Computed values

With HSEsol+SOC, we obtain for PbSnZnSe3 [I4mm] a calculated band gap of 0.00 eV.
Calculations on orthorhombic Li3NbS2Se2 [Cmm2, #35] (-0.8% biaxial strain in the (100) plane) with r2SCAN yield a conduction-band effective mass of 1.75 m_e.
Calculations on trigonal Sn2TiS6 [P-31m, #162] with rev-vdW-DF2 yield a C44 of 10.08 GPa and a Poisson's ratio ν_H in the Hill approximation of 0.261.
Calculations on hexagonal PuIn2 [P6/mmm, #191] with SevenNet-l3i5 (machine-learned potential) (remark: not the ground state; without LO-TO splitting) yield a top zone-centre optical mode of 179 cm-1.
Calculations on hexagonal Pd6HfGe4 [P-6m2, #187] with HSE06 yield a calculated band gap of 0.00 eV.
With LDA, we obtain for Pb4SSe2Te [P2/m] (remark: doubtful: it includes the strain energy of another functional's geometry) a ΔH_f of -0.45 eV per atom.
With r2SCAN+rVV10, we obtain for monoclinic Sn3Te4 [P2_1/c, #14] a ⟨d_NN⟩ (Te site, 3-fold coordination) of 3.063 angstrom.
In the lab, unstrained Mo3Te4 (R-3) shows a volume of 24.94 Å³/atom (293 K, diffraction). With PBEsol, we obtain for Chevrel-phase Mo3Te4 (-1.6% biaxial strain in the (11-20) plane) a volume per atom of 24.4 Å³ per atom.
With r2SCAN, we obtain for antiperovskite Sr3SnO [Pm-3m, #221] (-3% biaxial strain in the (001) plane) an optical reflectance for 589 nm light of 33.22 %, a refractive index at 589 nm of 3.181, an extinction coefficient at 589 nm of 1.254, a refractive index at 193 nm of 1.051 and an extinction coefficient at 193 nm of 1.359.
With LAK, we obtain for cubic Mg2ScNbO6 [Fm-3m, #225] a conduction-band effective mass of 0.32 m_e.
With PBEsol, we obtain for tetragonal Y2SiMoO8 [I-4, #82] a calculated band gap of 2.37 eV.
Calculations on tetragonal ordered W0.5Mo0.5Pd2 [P4/mmm, #123] with EAM (force field) yield a volume per atom of 15.9 Å³ per atom.